Simulation summary

Within a learned potential (on structures that it relaxed and DFT didn't), CsRb₂BiF₆ (R3) (ion: F, by: vacancy, directions: 1) is found to have an activation energy for F vacancy hopping (machine-learned force field) of 0.31 eV. Mo3Al8 (C2/m) was studied in r2SCAN, where its shear modulus of elasticity equals 116 GPa and its Young's modulus (Y) equals 278 GPa. Within r2SCAN, MnV₂N₃ (P-62m) is found to have an incompressibility of 265 GPa. NiMnTc₂O₆ (R3) was studied in r2SCAN+U, where its ρ_calc equals 6.17 g/cm^3 and its decomposition energy (negative if stable) equals 24 meV/atom. BaBeSi₂Te₆ (P1) was studied in HSEsol, where its calculated energy gap equals 1.5 eV. Li3CoO4 (P2/c) was studied in r2SCAN+U+rVV10, where its calculated Eg^dir equals 0.53 eV. Na5VO4F2 (P21) was studied in the Bethe-Salpeter equation (on r2SCAN's bands), where its Eb^BSE (lowest singlet exciton) equals 3.538 eV, its energy offset ΔE of the lowest optically bright exciton from the lowest singlet state equals 397 meV, its E(first non-dark singlet) − E(S1) equals 397 meV, its total oscillator strength per unit volume of the lowest-energy bright exciton equals 0.12 per nm³, its first bright exciton's oscillator strength in its most strongly absorbed polarisation equals 0.3 per nm³ and its exciton singlet–triplet splitting equals 423.2 meV. PbGaTaO₆ (P312) was studied in r2SCAN+rVV10, where its ρ_calc equals 8.75 g/cm^3, its decomposition energy (negative if stable) equals 64 meV/atom and its crystal binding energy relative to isolated atoms equals 5.62 eV atom⁻¹. Within r2SCAN+rVV10, CsAlTi₂O₆ (C2/m) is found to have a V/N of 14 Å³ per atom. Fe(SO4)F (C2/c) was studied in r2SCAN+U, where its E_form equals -1.8 eV atom⁻¹. K2CuMnCl6 (Pbam) was studied in a test of r2SCAN+rVV10's magnetic order (no splitting calculated), where its average altermagnetic splitting ⟨ΔE⟩ from HSE06 equals 0.000 eV. BaIr2B2 (I4/mmm) was studied in r2SCAN, where its V/N equals 18 Å³ per atom. Within PBE, Mn₂TaO₆ (P4₂/mnm) is found to have a ρ_calc of 6.83 g/cm^3, a decomposition energy (negative if stable) of 8 meV/atom, a crystal binding energy relative to isolated atoms of 5.97 eV atom⁻¹ and a DOS at the Fermi level of 0.17 per eV per atom. NaPF6 (P42/mcm) was studied in r2SCAN, where its V/N equals 12 Å³ per atom. When NaPF6 (Fm-3m) is measured, the volume is 13.79 Å³/atom (diffraction). Li₂TiO₃ (Imm2) was studied in r2SCAN, where its incompressibility equals 117 GPa. Within PBE, Mn(OH)2 (P212121) is found to have a magnetization M of 0.0 μB/atom. Within r2SCAN+U, Li₃Co₃Te₂O₁₂ (P-1) (remark: the magnetic order is undecided) is found to have a magnetization M of 0.2 μB/atom. ZrNI (P2₁/m) was studied in r2SCAN+D3, where its calculated energy gap equals 2.1 eV. K₂BeS₂ (Ibam) was studied in HSE06, where its calculated Eg^dir equals 4.47 eV, its ρ_calc equals 2.12 g/cm^3 and its decomposition energy (negative if stable) equals -41 meV/atom. Within r2SCAN, LiSi₂N₃ (Cmc2₁) is found to have a ρ_calc of 3.00 g/cm^3 and a crystal binding energy relative to isolated atoms of 5.54 eV atom⁻¹. Within r2SCAN+U, Co₂CrAsO₆ (R3) is found to have an E_form of -1.6 eV atom⁻¹. PaU₂Se₆ (P-62m) was studied in HSE06, where its ρ_calc equals 9.20 g/cm^3. CdCN₂ (R-3m) was studied in TASK, where its calculated energy difference ΔEg between the smallest direct and fundamental band gaps in TASK equals 0.59 eV. Rb₆SnI₁₀ (P-31c) was studied in r2SCAN+rVV10, where its ρ_calc equals 4.50 g/cm^3, its decomposition energy (negative if stable) equals 18 meV/atom and its crystal binding energy relative to isolated atoms equals 2.68 eV atom⁻¹. Pt₂CuGe (I4/mmm) was studied in r2SCAN, where its ρ_calc equals 15.40 g/cm^3, its decomposition energy (negative if stable) equals 90 meV/atom, its crystal binding energy relative to isolated atoms equals 5.04 eV atom⁻¹ and its DOS at the Fermi level equals 0.34 per eV per atom. K2NiF4-type Rb₂MgF₄ (I4/mmm) was studied in an optimally tuned hybrid (PBE-based, with a spin-orbit correction), where its calculated difference between the minimum direct gap and the fundamental gap with the optimally tuned hybrid functional equals 0.10 eV. Within HSE06, Al₂HfSe₄ (P3m1) is found to have a calculated energy gap of 1.3 eV. Within r2SCAN, MgNi₅ (F-43m) is found to have a maximum local moment m_max of 0.88 μ_B, a saturation magnetisation μ_0M_s of 0.44 T, a magnitude of the spin polarisation P at the Fermi energy of 70 % and an energetic preference for ferromagnetism over the lowest-lying alternative ordering of 16 meV per magnetic atom. Within r2SCAN, TlSe-type TlInS₂ (I4/mcm) is found to have a ρ_calc of 6.09 g/cm^3, a decomposition energy (negative if stable) of 18 meV/atom and a crystal binding energy relative to isolated atoms of 3.28 eV atom⁻¹. Within r2SCAN, RbLi₂YF₆ (C2/m) is found to have a magnetization M of 0.0 μB/atom. Within PBE, Rb₃Au₃Sb₂ (R-3m) is found to have a V/N of 35 Å³ per atom. When it is measured, the volume is 32.49 Å³/atom (diffraction). PbMgF₆ (R-3) was studied in r2SCAN+U, where its E_form equals -2.8 eV atom⁻¹.